SevenNet-l3i5 (machine-learned potential) predicts that Ni2AgIn (P4/mmm) has a G_Hill of 39.47 GPa, an E_VRH of 107.0 GPa, an elastic constant C11 of 164.9 GPa, an elastic constant C12 of 97.15 GPa, an elastic constant C13 of 110.2 GPa and an elastic constant C33 of 146.6 GPa.

DFT-PBEsol gives Zn2SeTe (R-3m) a Debye temperature derived from elastic moduli of 262.1 K.

DFT-HSE06 gives PbReF6 (R-3) an electron band mass of 1.80 m_0.

DFT-r2SCAN predicts that zinc-blende LiCl has a mean atomic volume of 20.2 A^3/atom. Experiment gives LiCl (Fm-3m) a volume of 17.00 Å³/atom (diffraction).

rVV10+SOC predicts that CrRh3 (Pm-3m) has an average DOS within approximately ±0.2 eV of the Fermi level of 0.981 states/eV per atom, a maximum local spin moment of 1.800 μB and a max. abs. orbital moment on a single atom of 0.022 μB.

DFT-HSE06 gives NiCu3Al2 (P-3m1) an average DOS within approximately ±0.2 eV of the Fermi level of 0.369 states/eV per atom.

HISS predicts that Mo6CoCu (Pm-3) has a net magnetic moment μ of 0.36 Bohr magnetons per atom.

DFT-HSE06 predicts that Y2O2S (P63/mmc) has a calculated band-gap energy of 4.01 eV. Measurements on Y2O2S (P-3m1) find a band gap of 4.6 eV.

DFT-r2SCAN predicts that HfPdZn4 (P6/mmm) has an a of 4.278 Å, a unit-cell edge length c of 5.742 Å, a volumetric mass density of 9.969 g/cm³ and an average nearest-neighbor distance ⟨dNN⟩ of 2.595 Å.

DFT-r2SCAN predicts that PdAu2In4 (R-3m) has a mean atomic volume of 22.3 A^3/atom.

DFT-PBEsol gives CsLaLuF7 (Amm2) (remark: without LO-TO splitting) a maximum zone-center phonon frequency (no LO-TO splitting) of 479 cm⁻¹.

PET-MAD-S 1.6 (machine-learned potential) predicts that hexagonal YSi2 (+0.8% uniaxial strain parallel to [0001]) has a strain energy of 0.515 meV per atom and a uniaxial stress (+ tensile, − compressive) of 1.047 GPa.

PBEsol+D3(BJ) gives AgAlSnSe4 (I-4) a mean atomic volume of 24.8 A^3/atom.

WC gives Hf3NbC4 (P4/mmm) a formation enthalpy of -0.92 eV per atom.

DFT-HSE06 gives IrAgCu2 (Pmm2) an average DOS within approximately ±0.2 eV of the Fermi level of 0.477 states/eV per atom and an average Fermi velocity of 5.078 10⁵ m/s.

DFT-PBEsol gives MgPtIn (I4mm) a formation enthalpy of -0.53 eV per atom.